Computed values

Task: estimate the PET-OMat-S (machine-learned potential) result for Ag3Eu (space group Fm-3m).
Answer: volume 23 Å³/atom

Task: estimate the GFN1-xTB (tight binding) result for MnP-type NiSi ((001) biaxial strain, ε = -0.5%) (remark: doubtful: it relaxed to a cell whose proportions differ from the given one's by over 8%).
Answer: volume 14 Å³/atom
When unstrained NiSi (Pnma) is measured, the volume is 12.15 Å³/atom (diffraction).

Q: What does MACE-MPA-0+D3(BJ) (machine-learned potential) give for tetragonal perovskite TiBaO3 ((110) biaxial strain, ε = +3%)?
A: The lowest optical phonon at the zone centre (negative if imaginary) is -186.3 cm⁻¹.

Q: What does MACE-MPA-0 (machine-learned potential) give for Hg2Cd2S3Se (space group R3m)?
A: The energy of formation is -0.4 eV/atom.

Q: What does mBJ give for BaNCTeCl (space group P21/m) ((100) biaxial strain, ε = +2.4%)?
A: The calculated band gap is 3.5 eV.

Q: What does DFT (PBEsol) give for PtRb2I6 (space group Fm-3m) ((001) plane strained biaxially by +3%, remaining dimensions unchanged)?
A: The calculated band gap is 0.4 eV.
In experiments on unstrained PtRb2I6 (Fm-3m), the band gap is 1.33 eV (powder).

Q: What does HSE06@PBE give for tetragonal perovskite NbKO3 (+2% [100] uniaxial strain, lateral dimensions fixed)?
A: The calculated smallest direct gap is 4.225 eV.

Q: What does HSE06@PBE give for demicheleite-(Cl) (BiSCl) (space group Pnma) (-1.5% uniaxial strain along [010])?
A: The calculated band gap is 2.5 eV.
Experimentally, unstrained BiSCl (SbSI type, Pnma) has a band gap of 1.89 eV.

Task: estimate the SevenNet-0 (machine-learned potential) result for Tl2O3 (space group R-3c).
Answer: shear modulus (Hill average) 29.73 GPa, Young's modulus (Hill average) 81.60 GPa, elastic constant C11 172.9 GPa, elastic constant C12 109.8 GPa, elastic constant C13 77.16 GPa and elastic constant C33 119.9 GPa

Task: estimate the DFT (PBEsol) result for HfCoNiSi2 (space group I-4m2) (-1.6% biaxial strain in the (001) plane).
Answer: density of states within about 0.2 eV of the Fermi level 0.701 states/eV per atom, energy relative to the unstrained cell 5.847 meV/atom and mean in-plane stress, positive in tension -4.737 GPa

Task: estimate the PET-MAD-S 1.6 (machine-learned potential) result for HgMg5Se2Te4 (space group P3m1).
Answer: shear modulus (Hill average) 13.23 GPa, Young's modulus (Hill average) 35.69 GPa, elastic constant C11 58.50 GPa, elastic constant C12 31.94 GPa, elastic constant C13 26.76 GPa and elastic constant C33 65.46 GPa

Task: estimate the DFT (PBEsol) result for GeSi5C5Sn (space group Pm) ((001) biaxial strain, ε = +1%).
Answer: longest distance from Ge to its first shell of neighbours 2.476 Å and strain normal to the (001) plane -0.479 %

Task: estimate the DFT (PBE) result for Ti7ZrSi8 (space group Pmmm) (remark: doubtful: it includes the strain energy of another functional's geometry).
Answer: energy of formation -0.5 eV/atom

Q: What does DFT (PBE) give for Fe2Ti4O (space group C2/m) ((001) biaxial strain, ε = +0.5%) (remark: doubtful)?
A: The lattice constant a is 4.474 Å, the lattice constant b is 9.442 Å, the lattice constant c is 4.433 Å, the density is 5.670 g/cm³, the mean distance to the nearest neighbour is 2.011 Å and the shortest distance from Fe to its first shell of neighbours is 1.926 Å.

Task: estimate the DFT (PBEsol) result for Zn2LiO3 (space group C2/c) (-2.4% strain applied along the [010] axis).
Answer: energy relative to the unstrained cell 1.627 meV/atom and uniaxial stress, positive in tension -2.679 GPa

Task: estimate the HSE06@PBE result for a 2D sheet of AlCl3 (isotropic in-plane strain of +1%).
Answer: calculated band gap 7.1 eV

Q: What does DFT (PBE) give for L12 Ni3Si (using the Ni3Ge cell parameters)?
A: The bulk modulus is 156 GPa.

Q: What does SevenNet-l3i5 (machine-learned potential) give for MnFeCo6 (space group Fm-3m)?
A: The bulk modulus is 141 GPa.

Q: What does DFT-LDA give for paraelectric NbLiO3 ((0001) plane strained biaxially by +3%, remaining dimensions unchanged)?
A: The energy relative to the unstrained cell is 18.83 meV/atom and the mean in-plane stress, positive in tension is 9.509 GPa.

Q: What does r2SCAN meta-GGA give for PdBi (space group P63/mmc) (+2.4% strain applied along the [1-100] axis)?
A: The density of states within about 0.2 eV of the Fermi level is 0.460 states/eV per atom and the mean Fermi velocity is 8.871 10⁵ m/s.

Task: estimate the PET-OMat-S (machine-learned potential) result for NbTa3N4O4 (space group Cm).
Answer: bulk modulus 221 GPa

Task: estimate the DFT (PBE) result for AuSbSe2 (space group R3m) (remark: doubtful: it includes the strain energy of another functional's geometry).
Answer: energy of formation 0.0 eV/atom

Q: What does GFN1-xTB (tight binding) give for Ge3Si (space group C2/m) ((100) biaxial strain, ε = +1.6%)?
A: The volume is 24 Å³/atom.

Task: estimate the rev-vdW-DF2 result for Sn3PbO4 (space group Cm).
Answer: calculated smallest direct gap 1.521 eV

Q: What does PBE+U give for BiV3Ag2O8 (space group P2/c)?
A: The energy of formation is -1.8 eV/atom.

Task: estimate the r2SCAN meta-GGA result for Mo5Ge3 (space group I4/mcm).
Answer: energy of formation -0.1 eV/atom

Q: What does DFT (PBE) give for FeI3O9 (space group P63) (+1.6% uniaxial strain along [0001]) (remark: not the ground state)?
A: The mean transverse strain is -0.357 %.

Q: What does WC give for Ti3C2Sn MAX phase (space group P63/mmc)?
A: The density of states within about 0.4 eV of the Fermi level is 0.330 states/eV per atom.

Task: estimate the DFT (PBE) result for AlGa2InSe6 (space group R3).
Answer: energy of formation -0.5 eV/atom

Task: estimate the SevenNet-0 (machine-learned potential) result for RuNb3CN2 (space group I4mm) (at 2 gigapascals).
Answer: volume 12 Å³/atom

Q: What does DFT (PBEsol) give for V2GeO (space group Cmmm) (at 12 GPa)?
A: The lattice constant a is 4.845 Å, the lattice constant b is 7.294 Å, the lattice constant c is 2.567 Å, the density is 6.976 g/cm³, the mean distance to the nearest neighbour is 2.079 Å and the shortest distance from Ge to its first shell of neighbours is 2.422 Å.

Task: estimate the HSE06 hybrid DFT result for wurtzite AlN (at 5 gigapascals).
Answer: calculated smallest direct gap 5.775 eV
In the lab, AlN (wurtzite, P63mc) at ambient pressure shows a band gap of 6.2 eV (298 K).